Within PET-OMat-S (machine-learned potential), tetragonal LaGdB8C4 (I4/mmm) is found to have a c44 of 66.66 GPa. B1 ZnTe was studied in r2SCAN, where its c44 equals 23.63 GPa, its Hill-averaged Poisson ratio equals 0.316, its longitudinal sound speed in the polycrystalline material equals 3.744 km/s, its aggregate shear-wave velocity VS equals 1.943 km/s and its Debye temperature (elastic) equals 226.1 K. Experiment gives ZnTe (F-43m) a Poisson's ratio of 0.3 (isotropic average of measured elastic constants), a longitudinal speed of sound of 3.8 km/s (298 K) and a Debye temperature of 223 K. B2 ScCd (Pm-3m) was studied in PBEsol, where its c44 equals 64.26 GPa, its Hill-averaged Poisson ratio equals 0.297, its longitudinal sound speed in the polycrystalline material equals 4.514 km/s, its aggregate shear-wave velocity VS equals 2.426 km/s and its Debye temperature (elastic) equals 292.0 K. hexagonal HfWN2 (P-6) was studied in SevenNet-l3i5 (machine-learned potential), where its c44 equals 85.02 GPa, its Hill-averaged Poisson ratio equals 0.387, its longitudinal sound speed in the polycrystalline material equals 5.083 km/s, its aggregate shear-wave velocity VS equals 2.184 km/s and its Debye temperature (elastic) equals 322.5 K. Within PET-OMat-S (machine-learned potential), WC-type WN (in the unit cell of WC) is found to have a c44 of 74.42 GPa, a Hill-averaged Poisson ratio of 0.342, a longitudinal sound speed in the polycrystalline material of 5.609 km/s, an aggregate shear-wave velocity VS of 2.751 km/s and a Debye temperature (elastic) of 419.1 K. Within PBEsol, cubic Pt (Fm-3m) is found to have a c44 of 76.56 GPa. As measured, Pt (Fm-3m) has a C44 of 76.5 GPa (single crystal, 300 K). Within PBE, tetragonal In3GaAs2Sb2 (P-4m2) (remark: doubtful) is found to have a c44 of 29.96 GPa, a Hill-averaged Poisson ratio of 0.296, a hardness (Vickers, empirical estimate) of 3.135 GPa, a longitudinal sound speed in the polycrystalline material of 3.667 km/s, an aggregate shear-wave velocity VS of 1.973 km/s and a Debye temperature (elastic) of 207.8 K. Cd2LaSbO6 (R-3) was studied in MACE-MPA-0 (machine-learned potential), where its c44 equals 52.98 GPa, its Hill-averaged Poisson ratio equals 0.306, its longitudinal sound speed in the polycrystalline material equals 5.511 km/s, its aggregate shear-wave velocity VS equals 2.913 km/s and its Debye temperature (elastic) equals 396.9 K.